Computed values

At the HSE level, SrPb4Se4S (space group Immm) (-3% biaxial strain in the (100) plane, other dimensions held) shows a calculated direct band gap of 1.118 eV, a strain energy of 21.86 meV per atom and a mean in-plane stress (negative in compression) of -4.232 GPa.
At the Hartree-Fock level, InAl4P4Sb (space group R3m) (+2% biaxial strain in the (0001) plane) shows a calculated direct band gap of 6.879 eV.
At the mBEEF level, MgBe3S3Se (space group Pmm2) shows a calculated direct band gap of 3.635 eV.
At the rev-vdW-DF2 level, Hf3ZrS5Se3 (space group P3m1) (remark: doubtful: the gap is so narrow that the bands may be crossed or inverted) shows a calculated direct band gap of 0.904 eV.
At the HSE06+D3 level, NaTaI6 (space group C2/m) (+2% biaxial strain in the (010) plane, other dimensions held) shows a calculated direct band gap of 1.868 eV, a strain energy of 1.996 meV per atom and a mean in-plane stress (negative in compression) of 0.396 GPa.
At the GGA-PBEsol level, In3Ga3NP4As (space group P1) (-0.75% biaxial strain in the (010) plane) shows a calculated direct band gap of 0.318 eV.
At the TPSSh level, PbTiGeO5 (space group C2/c) shows a calculated direct band gap of 2.788 eV.
According to B1WC, SnSeTe (space group P1) has a calculated direct band gap of 0.827 eV.
According to HISS+SOC, Cd3PbS2Te2 (space group R3m) (on the lattice of Cd3HgS2Te2) has a calculated direct band gap of 1.442 eV.
According to AM05, Al2SbP (space group I-42d) has a calculated direct band gap of 0.757 eV.
At the Hartree-Fock level, Pt2SnGeSe2 (space group P21) shows a calculated direct band gap of 6.004 eV.
At the HSE level, RbAgF6 (space group R-3) (remark: doubtful: two programs disagree under PBEsol) shows a calculated direct band gap of 3.771 eV and a hole conductivity effective mass (directional harmonic mean) of 5.389 m_0.
At the GW (G0W0 from PBEsol) level, RbLiPbF6 (space group P312) (on the lattice of RbLiGeF6) shows a calculated direct band gap of 7.233 eV.
Measurements on Al0.40In0.60N (alloy, P63mc) find an optical gap of 2.3 eV (film, 298 K, apparent gap, high residual carrier concentration, optical transmittance). At the GW (G0W0 from HSE06) level, In3Al2N5 (space group C2/m) shows a calculated direct band gap of 2.840 eV.
In the lab, La2O3 (C-form, Ia-3) shows an optical gap of 5.6 eV (film, onset of strong absorption, UV absorption edge). At the PBE0@PBE level, hexagonal lanthanum(III) oxide shows a calculated direct band gap of 6.574 eV.
According to vdW-DF-C09, TiPtS4 (space group P2/m) has a calculated direct band gap of 0.554 eV.
According to DD-RSH-CAM, Pb2TiO4 (space group I4/mmm) (on the lattice of Ca2TiO4) has a calculated direct band gap of 2.721 eV.
Measurements on MgSiN2 (Pna21) find a smallest direct gap of 6.35 eV (film, optical transmittance). According to TPSS, magnesium silicon nitride (space group Cm) has a calculated direct band gap of 2.560 eV.
At the HSE level, CaGa4O7 (space group C2/c) (+1.6% uniaxial strain along [100]) shows a calculated direct band gap of 4.450 eV.
According to r²SCAN, Pb4CdS3Se2 (space group I4/mmm) (-2.4% uniaxial strain along [001]) has a calculated direct band gap of 0.800 eV.
At the GGA-PBEsol level, half-Heusler TiNiGe (space group F-43m) (+1.6% uniaxial strain along [111]) shows a calculated direct band gap of 1.263 eV.
At the vdW-DF2 level, SrCaMg4Al4N8 (space group P1) (+2.25% biaxial strain in the (001) plane, other dimensions held) shows a calculated direct band gap of 2.232 eV.
At the PBE0@PBE level, SnHfO4 (space group Cc) shows a calculated direct band gap of 6.355 eV.
At the DFT-LDA level, C4H10Se (space group P1) (+1.5% biaxial strain in the (010) plane) shows a calculated direct band gap of 3.397 eV.